Computed values

Q: What does MACE-MPA-0 (machine-learned potential) give for Nb2PbO6 (#15)?
A: The lowest optical phonon at the zone centre (negative if imaginary) is 49.38 cm⁻¹.

Task: estimate the TM result for BaCrS2 (#129) (+3% biaxial strain parallel to (001)).
Answer: volume 24.7 Å³ per atom

Q: What does SevenNet-l3i5 (machine-learned potential) give for Ta4FeP (P4/mcc) (+1.2% biaxial strain in the (001) plane)?
A: The energy relative to the unstrained cell is 2.572 meV/atom and the mean in-plane stress, positive in tension is 2.183 GPa.

Task: estimate the rev-vdW-DF2 result for NaAuH2S2 (#6).
Answer: volume 17.4 Å³ per atom

Task: estimate the DFT-PBEsol result for CoNi2Cu3Al6 (#6).
Answer: density of states within about 0.4 eV of the Fermi level 0.316 states/eV per atom, spin polarisation near the Fermi level -1.73 % and largest spin moment on one atom 0.179 μB

Q: What does r²SCAN+rVV10 give for Y4CuAuZn2 (#25)?
A: The density of states within about 0.2 eV of the Fermi level is 0.633 states/eV per atom.

In the lab, YTaO4 (phase not stated) shows a density of 7.5 g/cm³ (Nb-activated phosphor).
Q: What does DFT-r2SCAN give for YTaO4 (#36)?
A: The density is 7.025 g/cm³, the mean distance to the nearest neighbour is 1.999 Å, the lattice constant a is 3.853 Å, the lattice constant b is 15.13 Å, the lattice constant c is 5.414 Å and the mean distance from the Y site to its 6 nearest neighbours is 2.364 Å.

Task: estimate the rMS-RPBEl result for Na2ScSbTe4 (P2/m).
Answer: hole mass (harmonic mean over directions) 0.290 m_e

Q: What does r²SCAN+rVV10 give for Pb2CaB6O12 (#148) (biaxially strained by -2.25% in the (0001) plane, cell otherwise fixed)?
A: The mean distance to the nearest neighbour is 1.505 Å, the shortest distance from B to its first shell of neighbours is 1.325 Å and the longest distance from B to its first shell of neighbours is 1.395 Å.

Task: estimate the PET-OMat-S (machine-learned potential) result for Ti2PtAl3 (#65).
Answer: lowest optical phonon at the zone centre (negative if imaginary) 104.6 cm⁻¹

Q: What does DFT-HSE06 give for La5KS8 (#82)?
A: The calculated band gap is 2.84 eV.

Task: estimate the vdW-DF2 result for CaLaFe4Ge4 (#123).
Answer: calculated band gap 0.00 eV

Task: estimate the GLLB-SC result for spinel CdIn2O4 (#227) (external pressure of 4 GPa) (remark: doubtful).
Answer: hole mass (harmonic mean over directions) 1.549 m_e

Task: estimate the DFT-PBEsol result for Li2MnSnSe4 (#82) (+1.5% biaxial strain parallel to (110)).
Answer: mean electron effective mass 0.89 electron masses

Experiment gives unstrained Sc3InN (Pm-3m) a volume of 17.60 Å³/atom (diffraction).
Q: What does DFT-r2SCAN give for inverse perovskite Sc3InN (uniaxial [001] strain of +1%)?
A: The volume is 17.9 Å³ per atom.

Task: estimate the PET-OMat-S (machine-learned potential) result for Co3Ni4 (#139) (external pressure of 6 GPa).
Answer: volume 10.4 Å³ per atom

When SO2 (Aea2) is measured, the volume is 18.45 Å³/atom (143 K, diffraction).
Q: What does PET-OMat-S+D3(BJ) (machine-learned potential) give for SO2 (#41)?
A: The volume is 17.9 Å³ per atom.

Q: What does optPBE-vdW give for α-CO (#198)?
A: The formation energy is -0.54 eV per atom.

Task: estimate the DFT-PBEsol result for Hf2NiSi2 (#12).
Answer: lowest optical phonon at the zone centre (negative if imaginary) 90.58 cm⁻¹

Q: What does DFT-r2SCAN give for Sr2NiO3Br (#129)?
A: The bulk modulus is 40 GPa.

Q: What does PET-OMat-S (machine-learned potential) give for Ca2VO4 (#139)?
A: The bulk modulus is 131 GPa.

Q: What does DFT-PBEsol give for YScIn2N4 (#119) (with the lattice vectors of YScGa2N4)?
A: The calculated smallest direct gap is 1.921 eV.

Q: What does PET-OMAD-S (machine-learned potential) give for Zn4SiGe3O12 (#8)?
A: The volume is 13.1 Å³ per atom.

Q: What does PBEsol+SOC give for RuFeCoGa (#216)?
A: The net magnetic moment is 1.08 μB per atom.